Simulation summary

Q: What does PBEsol give for ordered Si0.5Ge0.5 (P-3m1, No. 164) (+3% (0001) biaxial strain)?
A: The elastic stiffness c44 is 40.98 GPa, the strain energy per atom is 21.93 meV atom⁻¹, the mean in-plane stress σ_∥ (positive = tensile) is 5.321 GPa, the Poisson's ratio ν_H in the Hill approximation is 0.194, the polycrystalline P-wave velocity is 5.888 km/s and the v_t (polycrystal) is 3.630 km/s.

Q: What does LDA give for face-centered cubic Tc?
A: The elastic stiffness c44 is 193.9 GPa, the Poisson's ratio ν_H in the Hill approximation is 0.303, the polycrystalline P-wave velocity is 6.920 km/s, the v_t (polycrystal) is 3.679 km/s and the Debye temperature from elastic constants is 508.7 K.
Measurements on Tc (A3, P63/mmc) find a Debye temperature of 411 K. Measurements on Tc (hcp, P63/mmc) find a Poisson's ratio of 0.309 (polycrystal, 298 K), a longitudinal speed of sound of 6.22 km/s (polycrystal, 298 K) and a transverse speed of sound of 3270 m/s (polycrystal, 298 K).

Q: What does EAM (force field) give for WMoCuAl5 (P4/mmm, No. 123)?
A: The elastic stiffness c44 is 44.85 GPa, the Poisson's ratio ν_H in the Hill approximation is 0.347, the polycrystalline P-wave velocity is 4.798 km/s, the v_t (polycrystal) is 2.324 km/s and the Debye temperature from elastic constants is 307.5 K.

Task: estimate the PBEsol result for L12 HfIr3.
Answer: elastic stiffness c44 227.8 GPa, Poisson's ratio ν_H in the Hill approximation 0.267, polycrystalline P-wave velocity 5.069 km/s, v_t (polycrystal) 2.857 km/s and Debye temperature from elastic constants 383.1 K

Q: What does PET-OMAD-S (machine-learned potential) give for NaScS2 (R-3m, No. 166)?
A: The elastic stiffness c44 is 31.01 GPa, the Poisson's ratio ν_H in the Hill approximation is 0.230, the polycrystalline P-wave velocity is 5.990 km/s, the v_t (polycrystal) is 3.546 km/s and the Debye temperature from elastic constants is 433.3 K.

Task: estimate the PET-OMAD-S (machine-learned potential) result for TiTaC2 (P4/mmm, No. 123).
Answer: elastic stiffness c44 130.6 GPa, Poisson's ratio ν_H in the Hill approximation 0.239, polycrystalline P-wave velocity 7.043 km/s, v_t (polycrystal) 4.125 km/s and Debye temperature from elastic constants 623.0 K

Task: estimate the PET-OMAD-S (machine-learned potential) result for 2H-AgGaO2 (P63/mmc, No. 194).
Answer: elastic stiffness c44 13.88 GPa and Poisson's ratio ν_H in the Hill approximation 0.360

Task: estimate the SevenNet-l3i5 (machine-learned potential) result for TiWAl6 (P4/mmm, No. 123).
Answer: elastic stiffness c44 54.61 GPa, Poisson's ratio ν_H in the Hill approximation 0.374, polycrystalline P-wave velocity 5.765 km/s, v_t (polycrystal) 2.587 km/s and Debye temperature from elastic constants 349.7 K

Q: What does PBEsol give for Nb (Im-3m)?
A: The elastic stiffness c44 is 13.96 GPa, the Poisson's ratio ν_H in the Hill approximation is 0.434, the polycrystalline P-wave velocity is 4.947 km/s, the v_t (polycrystal) is 1.689 km/s and the Debye temperature from elastic constants is 220.7 K.
When it is measured, the C44 is 29 GPa (bcc, single crystal, 300 K, adiabatic), the Poisson's ratio is 0.38 (annealed), the longitudinal speed of sound is 4900 m/s, or 4.9 km/s (bcc), the transverse speed of sound is 2.076 km/s (298 K, quasi-isotropic) and the Debye temperature is 275 K (bcc, 298 K).

Task: estimate the PBEsol result for RhAl3 (Pm-3m, No. 221).
Answer: elastic stiffness c44 52.44 GPa, Poisson's ratio ν_H in the Hill approximation 0.342, polycrystalline P-wave velocity 6.352 km/s, v_t (polycrystal) 3.116 km/s and Debye temperature from elastic constants 430.2 K

Task: estimate the PET-OMAD-S (machine-learned potential) result for Mg3Sb2 (P-3m1).
Answer: elastic stiffness c44 18.03 GPa, Poisson's ratio ν_H in the Hill approximation 0.313, polycrystalline P-wave velocity 4.171 km/s, v_t (polycrystal) 2.176 km/s and Debye temperature from elastic constants 245.6 K
When Mg3Sb2 (P-3m1) is measured, the longitudinal speed of sound is 3.794 km/s (polycrystal, resonant ultrasound spectroscopy), the transverse speed of sound is 1.984 km/s (polycrystal, resonant ultrasound spectroscopy) and the Debye temperature is 241 K (single crystal, calorimetric, T^3 term of low-temperature heat capacity).

Task: estimate the optB86b-vdW result for CuIr (P4/mmm, No. 123).
Answer: elastic stiffness c44 102.2 GPa, isotropically averaged Drude plasma energy 7.381 eV, ab-plane unscreened plasma frequency 8.003 eV, intraband plasma frequency ω_p (E ∥ c) 5.946 eV, mean ρ_0 × λ over crystal directions 4.455 10⁻¹⁶ Ω m² and product of resistivity and electron mean free path in the ab plane 4.024 10⁻¹⁶ Ω m²

Task: estimate the PET-OMAD-S (machine-learned potential) result for WC-type NbN.
Answer: elastic stiffness c44 182.3 GPa, Poisson's ratio ν_H in the Hill approximation 0.239, polycrystalline P-wave velocity 8.096 km/s, v_t (polycrystal) 4.740 km/s and Debye temperature from elastic constants 710.8 K
As measured, NbN (hexagonal epsilon-NbN, P63/mmc) has a Poisson's ratio of 0.272 (ceramic, 300 K, ultrasonic interferometry), a longitudinal speed of sound of 8.77 km/s (ceramic, 300 K, ultrasonic interferometry) and a transverse speed of sound of 4.91 km/s (ceramic, 300 K, ultrasonic interferometry). As measured, NbN (phase not stated) has a Debye temperature of 309 K.

Task: estimate the PET-MAD-S 1.6 (machine-learned potential) result for VWCN (R3m).
Answer: elastic stiffness c44 122.1 GPa, Poisson's ratio ν_H in the Hill approximation 0.311, polycrystalline P-wave velocity 6.214 km/s, v_t (polycrystal) 3.251 km/s and Debye temperature from elastic constants 508.0 K

Task: estimate the PET-OMAD-S (machine-learned potential) result for LiIr (P-6m2, No. 187).
Answer: elastic stiffness c44 28.47 GPa, Poisson's ratio ν_H in the Hill approximation 0.315, polycrystalline P-wave velocity 4.297 km/s, v_t (polycrystal) 2.233 km/s and Debye temperature from elastic constants 315.4 K

Task: estimate the PET-OMat-S (machine-learned potential) result for BInN2 (I-42d).
Answer: elastic stiffness c44 160.8 GPa, Poisson's ratio ν_H in the Hill approximation 0.266, polycrystalline P-wave velocity 7.506 km/s, v_t (polycrystal) 4.239 km/s and Debye temperature from elastic constants 655.6 K

Q: What does PET-OMAD-S (machine-learned potential) give for hexagonal ZnTiO3?
A: The elastic stiffness c44 is 35.27 GPa, the Poisson's ratio ν_H in the Hill approximation is 0.366, the polycrystalline P-wave velocity is 6.987 km/s, the v_t (polycrystal) is 3.211 km/s and the Debye temperature from elastic constants is 496.2 K.

Task: estimate the PBEsol result for half-Heusler NbFeBi (F-43m).
Answer: elastic stiffness c44 43.84 GPa, Poisson's ratio ν_H in the Hill approximation 0.332, polycrystalline P-wave velocity 4.743 km/s, v_t (polycrystal) 2.380 km/s and Debye temperature from elastic constants 302.9 K

Q: What does PET-OMAD-S (machine-learned potential) give for BaMg2Bi2 (P-3m1)?
A: The elastic stiffness c44 is 23.13 GPa, the Poisson's ratio ν_H in the Hill approximation is 0.242, the polycrystalline P-wave velocity is 3.119 km/s, the v_t (polycrystal) is 1.819 km/s and the Debye temperature from elastic constants is 186.6 K.

Q: What does LDA give for antifluorite Li2O (at 10 GPa)?
A: The elastic stiffness c44 is 85.66 GPa, the Poisson's ratio ν_H in the Hill approximation is 0.211, the polycrystalline P-wave velocity is 10.40 km/s, the v_t (polycrystal) is 6.292 km/s and the Debye temperature from elastic constants is 1085 K.
When Li2O (Fm-3m) at ambient pressure is measured, the C44 is 59 GPa (300 K, inelastic neutron scattering).

Q: What does SevenNet-l3i5 (machine-learned potential) give for Ru2RhPt (I4/mmm)?
A: The elastic stiffness c44 is 118.5 GPa, the Poisson's ratio ν_H in the Hill approximation is 0.354, the polycrystalline P-wave velocity is 5.284 km/s, the v_t (polycrystal) is 2.510 km/s and the Debye temperature from elastic constants is 345.0 K.

Q: What does PET-OMat-S (machine-learned potential) give for MgZn2S2Se (I-4m2)?
A: The elastic stiffness c44 is 34.83 GPa, the Poisson's ratio ν_H in the Hill approximation is 0.309, the polycrystalline P-wave velocity is 5.044 km/s, the v_t (polycrystal) is 2.652 km/s and the Debye temperature from elastic constants is 313.7 K.

Q: What does PBEsol give for zincblende InP (at 8 GPa)?
A: The elastic stiffness c44 is 42.51 GPa, the Poisson's ratio ν_H in the Hill approximation is 0.364, the polycrystalline P-wave velocity is 5.197 km/s, the v_t (polycrystal) is 2.400 km/s and the Debye temperature from elastic constants is 282.9 K.
As measured, InP (F-43m) at ambient pressure has a longitudinal speed of sound of 5.16 km/s and a Debye temperature of 425 K. As measured, InP (cubic ZnS structure, F-43m) at ambient pressure has a C44 of 46 GPa. As measured, InP (zincblende, F-43m) has a Poisson's ratio of 0.369 (300 K, stress and strain within {111} plane; derived from measured elastic constants, ultrasonic wave velocity). As measured, InP (zincblende, F-43m) at ambient pressure has a transverse speed of sound of 3.1 km/s (300 K).

Task: estimate the SevenNet-l3i5 (machine-learned potential) result for Hf2ZrTiN4 (I-4m2).
Answer: elastic stiffness c44 99.62 GPa, Poisson's ratio ν_H in the Hill approximation 0.293, polycrystalline P-wave velocity 6.535 km/s, v_t (polycrystal) 3.536 km/s and Debye temperature from elastic constants 521.8 K

Q: What does PBEsol give for K3As (P63/mmc, No. 194)?
A: The elastic stiffness c44 is 5.26 GPa, the Poisson's ratio ν_H in the Hill approximation is 0.292, the polycrystalline P-wave velocity is 3.266 km/s, the v_t (polycrystal) is 1.769 km/s and the Debye temperature from elastic constants is 177.0 K.

Task: estimate the PBEsol result for fluorite-type SrF2.
Answer: elastic stiffness c44 31.81 GPa, Poisson's ratio ν_H in the Hill approximation 0.299, polycrystalline P-wave velocity 5.257 km/s, v_t (polycrystal) 2.816 km/s and Debye temperature from elastic constants 371.7 K
Experimentally, it has a C44 of 31.28 GPa (fluorite, single crystal, 300 K, ultrasonic), a Poisson's ratio of 0.289 (fluorite, 300 K, Hill average of single-crystal constants, ultrasonic pulse), a longitudinal speed of sound of 5.208 km/s (300 K, Hill average of single-crystal elastic constants), a transverse speed of sound of 2.845 km/s (300 K, Hill average of single-crystal elastic constants) and a Debye temperature of 374.7 K (fluorite, 298 K, from elastic constants, Hill average of single-crystal constants, ultrasonic pulse).

Task: estimate the MACE-MPA-0 (machine-learned potential) result for TaSiC2 (P3m1, No. 156).
Answer: elastic stiffness c44 41.47 GPa, Poisson's ratio ν_H in the Hill approximation 0.356, polycrystalline P-wave velocity 5.597 km/s, v_t (polycrystal) 2.644 km/s and Debye temperature from elastic constants 381.0 K

Q: What does PBEsol give for CuInTe2 (I-42d)?
A: The elastic stiffness c44 is 28.35 GPa, the Poisson's ratio ν_H in the Hill approximation is 0.321, the polycrystalline P-wave velocity is 3.595 km/s, the v_t (polycrystal) is 1.846 km/s and the Debye temperature from elastic constants is 199.0 K.
In experiments on it, the Poisson's ratio is 0.313, the longitudinal speed of sound is 3.516 km/s (polycrystal, 295 K, ultrasonic pulse-echo), the transverse speed of sound is 1.853 km/s (polycrystal, 295 K, ultrasonic pulse-echo) and the Debye temperature is 195 K (chalcopyrite).

Task: estimate the PET-OMAD-S (machine-learned potential) result for CaPd2P2 (I4/mmm, No. 139).
Answer: elastic stiffness c44 58.74 GPa, Poisson's ratio ν_H in the Hill approximation 0.311, polycrystalline P-wave velocity 5.419 km/s, v_t (polycrystal) 2.838 km/s and Debye temperature from elastic constants 372.9 K
When it is measured, the Debye temperature is 278 K (single crystal, calorimetric, relaxation calorimetry).

Q: What does PET-OMAD-S (machine-learned potential) give for Sc2InYN4 (R-3m)?
A: The elastic stiffness c44 is 100.6 GPa, the Poisson's ratio ν_H in the Hill approximation is 0.236, the polycrystalline P-wave velocity is 7.452 km/s, the v_t (polycrystal) is 4.382 km/s and the Debye temperature from elastic constants is 627.1 K.

Task: estimate the PBEsol result for B2 NiAl.
Answer: elastic stiffness c44 129.0 GPa, Poisson's ratio ν_H in the Hill approximation 0.305, polycrystalline P-wave velocity 6.767 km/s, v_t (polycrystal) 3.584 km/s and Debye temperature from elastic constants 525.0 K
Experimentally, it has a C44 of 112.1 GPa (B2) and a Poisson's ratio of 0.31 (single crystal, aggregate average of measured single-crystal constants).

Task: estimate the LDA result for TiNiGe half-Heusler.
Answer: elastic stiffness c44 105.4 GPa, Poisson's ratio ν_H in the Hill approximation 0.267, polycrystalline P-wave velocity 6.576 km/s, v_t (polycrystal) 3.706 km/s and Debye temperature from elastic constants 507.4 K